First-principles data

We ran DFT-PBEsol on tetragonal ordered MgS<sub>0.25</sub>Se<sub>0.25</sub>Te<sub>0.5</sub> (space group P-42m, #111) ((001) in-plane biaxial strain of +1%) and found that its E<sub>strained</sub> − E<sub>unstrained</sub> is 0.633 meV/atom and its mean biaxial stress (tension positive) is 0.354 GPa. When ZrTiO4 (space group Cmmm) (+1% biaxial strain in the (001) plane) is calculated with DFT (LDA), the theoretical bandgap is 2.00 eV. In the lab, unstrained ZrTiO4 (alloy, Pbcn) shows a band gap of 3.65 eV (diffuse reflectance at room temperature). We ran PBE+D3(BJ) on trigonal PbGe<sub>3</sub> (space group P3m1, #156) and found that its bulk modulus is 41 GPa. We ran EAM (force field) on trigonal Co<sub>3</sub>PdNi<sub>2</sub> (space group P3m1, #156) and found that its G<sub>VRH</sub> is 63.79 GPa, its Hill-averaged Young's modulus is 170.6 GPa, its elastic tensor component C<sub>11</sub> is 277.3 GPa, its elastic tensor component C<sub>12</sub> is 129.4 GPa, its elastic tensor component C<sub>13</sub> is 112.1 GPa and its elastic tensor component C<sub>33</sub> is 308.4 GPa. We ran PBE+U on rhombohedral Na<sub>3</sub>Co<sub>3</sub>MnO<sub>8</sub> (space group R-3m, #166) and found that its total magnetic moment per atom is 0.20 μB per atom. We ran MACE-MPA-0+D3(BJ) (machine-learned potential) on rhombohedral InS (indium(II) sulfide) (space group R3m, #160) (remark: without LO-TO splitting) and found that its ω<sub>max</sub>(Γ) is 302 1/cm. As measured, InS (Pnnm) has a highest zone-centre phonon of 317.6 cm⁻¹ (single crystal, 300 K, Raman scattering). We ran DFT-PBE on a sheet of ZrSnSe4 and found that its electronic density of states near the Fermi level (within about 0.2 eV) is 0.205 states/eV per atom. We ran PET-OMAD-S (machine-learned potential) on chalcopyrite copper indium selenide (space group I-42d, #122) ([001] axis strained uniaxially by +1%) and found that its cell volume per atom is 24.1 Å³/atom. Measurements on unstrained CuInSe2 (I-42d) find a volume of 24.29 Å³/atom (diffraction).